Formula & Space group & Case & lab value & Theory & Result \\
\hline
tetragonal CsPbAlO$_4$ & I$\bar{4}$, no. 82 & - & - & DFT (PBE) & net spin moment 0.00 μB/atom \\
PuF4 & Ccc2 & - & PuF4 (C2/c): formation enthalpy = -425 kcal/mol (298 K) & DFT (r2SCAN) & formation energy -3.90 eV atom⁻¹ \\
monoclinic AlTeI & P2$_1$/m, no. 11 & - & - & r2SCAN+rVV10 & mass density 4.27 g cm⁻³; E$_{hull}$ (compound itself excluded from the hull) 17 meV atom⁻¹; cohesive energy per atom 3.20 eV atom⁻¹ \\
tetragonal CuFe$_2$InSe$_4$ & I$\bar{4}$2m, no. 121 & - & - & hybrid DFT (HSE06) & theoretical band-gap energy 1.68 eV \\
rhombohedral calcium titanate & R$\bar{3}$, no. 148 & - & - & hybrid DFT (HSE06) & net spin moment 0.00 μB/atom \\
rhombohedral LuNi$_3$ & R$\bar{3}$m, no. 166 & - & - & DFT (PBE) & net spin moment 0.12 μB/atom \\
CaOs2Si2 & I4/mmm & - & - & DFT (r2SCAN) & mass density 9.34 g cm⁻³; E$_{hull}$ (compound itself excluded from the hull) -69 meV atom⁻¹; cohesive energy per atom 6.09 eV atom⁻¹; density of states at the Fermi energy 0.41 per eV per atom \\
orthorhombic Ba$_5$In$_4$Te$_4$S$_7$ & Imm2, no. 44 & - & - & DFT (r2SCAN) & shear modulus μ 16 GPa; elastic modulus (E) 42 GPa \\
orthorhombic sodium hydroxide & Pnma, no. 62 & - & NaOH (P21/m): volume = 10.98 Å³/atom (diffraction) & DFT (r2SCAN) & volume per atom 9.7 A^3/atom \\
CsCaGeSe3 & P-31m & - & - & DFT (PBE) & mass density 3.93 g cm⁻³; cohesive energy per atom 3.53 eV atom⁻¹ \\
hexagonal Ti$_4$GeSiC$_2$ & P$\bar{6}$m2, no. 187 & - & - & DFT (r2SCAN) & net spin moment 0.00 μB/atom \\
trigonal VReCl$_6$ & P$\bar{3}$1m, no. 162 & - & - & hybrid DFT (HSE06) & HSE06 band gap 1.30 eV \\
tetragonal SmZrSb & I4/mmm, no. 139 & - & - & DFT (r2SCAN) & shear modulus μ 41.3 GPa; elastic modulus (E) 106 GPa \\
tetragonal MnTlAs & P4/mmm, no. 123 & - & - & DFT (r2SCAN) & formation energy -0.27 eV atom⁻¹ \\
orthorhombic vanadium monosulfide & Cmcm, no. 63 & - & - & DFT (r2SCAN) & net spin moment 0.00 μB/atom \\
tetragonal Ca$_3$AsHCl$_2$ & P4/mmm, no. 123 & - & - & DD-RSH-CAM with spin-orbit coupling & theoretical band-gap energy 3.78 eV \\
monoclinic Mn$_2$O(CO$_3$) & Cc, no. 9 & double counting: following, kelvin: 600 & - & PBEsol+DMFT at 600 K, paramagnetic & paramagnetic DFT+DMFT gap 4.2 eV; largest long-lived local moment of the paramagnet along a single axis from dynamical mean-field theory 4.9 Bohr magnetons; largest DMFT instantaneous on-site magnetic moment (z component) 4.87 Bohr magnetons \\
rhombohedral MgTa$_2$B$_6$ & R$\bar{3}$m, no. 166 & - & - & DFT (PBE) & mass density 9.09 g cm⁻³; cohesive energy per atom 6.76 eV atom⁻¹; density of states at the Fermi energy 0.08 per eV per atom \\
orthorhombic WRuB & Cmcm, no. 63 & - & - & DFT (r2SCAN) & bulk modulus 307 GPa \\
NaAlSiO4 & P-3 & - & NaAlSiO4 (P32): volume = 13.44 Å³/atom (300 K, diffraction) & r2SCAN+U & volume per atom 12.0 A^3/atom \\
orthorhombic SrCoO$_2$F & Pmmm, no. 47 & - & - & r2SCAN+U & net spin moment 0.00 μB/atom \\
orthorhombic BaSrPdH$_4$ & Pnma, no. 62 & - & - & DFT (r2SCAN) & theoretical band-gap energy 1.79 eV \\
rock-salt manganese sulfide & - & - & Néel temperature = 165 K (f.c.c., weighted mean of several measurement methods) & r2SCAN+rVV10 fit to orders, Monte Carlo & T_N (fit to magnetic configurations) 206 K \\
tetragonal La$_2$Ru$_2$Cd & P4/mbm, no. 127 & - & - & DFT (r2SCAN) & net spin moment 0.14 μB/atom \\
SrCaSe2 & I41/amd & - & - & hybrid DFT (HSE06) & theoretical minimum direct band gap 3.05 eV; mass density 4.15 g cm⁻³; E$_{hull}$ (compound itself excluded from the hull) 16 meV atom⁻¹ \\
cubic BaRhSi & P2$_1$3, no. 198 & - & - & optB86b-vdW & formation energy -0.69 eV atom⁻¹ \\
orthorhombic LiMn$_3$O$_6$ & Immm, no. 71 & - & - & DFT (r2SCAN) & theoretical minimum direct band gap 1.33 eV \\
BaSc2OF6 & Pm & - & - & DFT (r2SCAN) & net spin moment 0.00 μB/atom \\
orthorhombic Gd$_4$Pt$_3$Sb$_2$ & Amm2, no. 38 & - & - & DFT (PBE) & mass density 10.97 g cm⁻³; E$_{hull}$ (compound itself excluded from the hull) 122 meV atom⁻¹; cohesive energy per atom 5.15 eV atom⁻¹; density of states at the Fermi energy 0.79 per eV per atom \\
hexagonal AuMo$_3$S$_6$ & P$\bar{6}$m2, no. 187 & - & - & r2SCAN+rVV10 & bulk modulus 66 GPa \\
rhombohedral sodium bifluoride & R$\bar{3}$m, no. 166 & - & density = 2.14 g/cm³ & hybrid DFT (HSE06) & theoretical minimum direct band gap 9.08 eV; mass density 2.14 g cm⁻³; E$_{hull}$ (compound itself excluded from the hull) -34 meV atom⁻¹ \\
Cs2HgSnPo4 & C2 & - & - & hybrid DFT (HSE06) & theoretical minimum direct band gap 1.20 eV \\